{"formula": "Nb2Pt", "sg": "I4/mcm, No. 140", "case": "under biaxial strain of -1.6% in the (001) plane", "xc": "PET-MAD-S 1.6 (machine-learned potential)", "mean atomic volume [A^3/atom]": 17.4}
{"formula": "BaGe2F6", "sg": "Immm, No. 71", "xc": "PET-MAD-S 1.6 (machine-learned potential)", "mean atomic volume [A^3/atom]": 16.7}
{"formula": "Tl2O6BrCl", "sg": "R3m, No. 160", "xc": "r2SCAN", "mean atomic volume [A^3/atom]": 17.5}
{"formula": "VSb4", "sg": "C2/c, No. 15", "xc": "PBEsol", "mean atomic volume [A^3/atom]": 25.7}
{"formula": "SrMg2Sn2", "sg": "I4/mmm, No. 139", "xc": "PET-MAD-S 1.6 (machine-learned potential)", "mean atomic volume [A^3/atom]": 28.9}
{"formula": "CaMg5Se6", "sg": "C2/m, No. 12", "case": "under biaxial strain of -1% in the (100) plane", "xc": "SevenNet-l3i5+D3(BJ) (machine-learned potential)", "mean atomic volume [A^3/atom]": 20.6}
{"formula": "rhombohedral As2Te3", "case": "under biaxial strain of -0.8% in the (0001) plane", "xc": "rVV10", "mean atomic volume [A^3/atom]": 29.3, "measured": "unstrained As2Te3 (C2/m): volume = 28.45 Å³/atom (diffraction)"}
{"formula": "SrMg2Bi2", "sg": "P-3m1, No. 164", "xc": "HSE12s", "mean atomic volume [A^3/atom]": 32.1}
{"formula": "MoPt2Cu", "sg": "P4/mmm", "xc": "WC", "mean atomic volume [A^3/atom]": 14.2}
{"formula": "h-BN-type ZnO", "sg": "P6_3/mmc, No. 194", "xc": "r²SCAN+SOC", "mean atomic volume [A^3/atom]": 11.3, "measured": "ZnO (P63mc): volume = 11.80 Å³/atom (diffraction)"}
{"formula": "HfTaAl", "sg": "Ima2, No. 46", "xc": "PBEsol", "mean atomic volume [A^3/atom]": 18.2}
{"formula": "ZnBiI", "sg": "Cmcm, No. 63", "case": "+0.8% strain applied along the [001] axis", "xc": "r²SCAN+D3(BJ)", "mean atomic volume [A^3/atom]": 35.8}
{"formula": "Y2AgSn", "sg": "Fm-3m, No. 225", "xc": "TPSS", "mean atomic volume [A^3/atom]": 24.9}
{"formula": "Cu2TlAlSeS3", "sg": "P1, No. 1", "xc": "LDA", "mean atomic volume [A^3/atom]": 20.2}
{"formula": "Sr6Ag3AlSn2", "sg": "C2, No. 5", "xc": "HSE06", "mean atomic volume [A^3/atom]": 33.7}
{"formula": "MgY2Al", "sg": "Fm-3m, No. 225", "xc": "LDA", "mean atomic volume [A^3/atom]": 23.4}
{"formula": "MgAlB4", "sg": "Immm, No. 71", "xc": "SevenNet-l3i5 (machine-learned potential)", "mean atomic volume [A^3/atom]": 9.1}
{"formula": "Co2FeAl", "sg": "Fm-3m, No. 225", "xc": "SevenNet-0 (machine-learned potential)", "mean atomic volume [A^3/atom]": 11.6}
{"formula": "Fe6CoNi2Pd3", "sg": "C2/m, No. 12", "xc": "EAM (force field)", "mean atomic volume [A^3/atom]": 12.5}
{"formula": "Y2SSe2", "sg": "Immm, No. 71", "xc": "PBEsol", "mean atomic volume [A^3/atom]": 26.8}
{"formula": "CrAu4", "sg": "C2/m, No. 12", "case": "under biaxial strain of +1.5% in the (001) plane", "xc": "HISS", "mean atomic volume [A^3/atom]": 17.5}
{"formula": "GaBNAs", "sg": "Pmc21", "xc": "BEEF-vdW", "mean atomic volume [A^3/atom]": 13.2}
{"formula": "HgZnCdSe3", "sg": "Cc, No. 9", "case": "+1% strain applied along the [010] axis", "xc": "PBEsol", "mean atomic volume [A^3/atom]": 26.3}
{"formula": "Zn2NiSi", "sg": "P6_3/mmc, No. 194", "xc": "MACE-MPA-0 (machine-learned potential)", "mean atomic volume [A^3/atom]": 13.6}